With DFT-LDA, we obtain for the (001) surface of TiO2(B) [C2/m] (6.3 Å thick layer) an IP of 7.25 eV. In the lab, TiO2 (P42/mnm) shows an ionisation energy of 7.36 eV (single crystal, (001) face, photoelectron spectroscopy).
Calculations on the (111) surface of antifluorite K2S (12.5 Å thick layer) with DFT-LDA yield an IP of 3.50 eV.
Calculations on the (010) surface of GeSiN2O [Cm] (6.0 Å thick layer) with GGA-PBE yield an IP of 6.54 eV.
With PBEsol+D3(BJ), we obtain for the (001) surface of BaAg2SnS4 [I222] (8.3 Å film) an IP of 5.32 eV.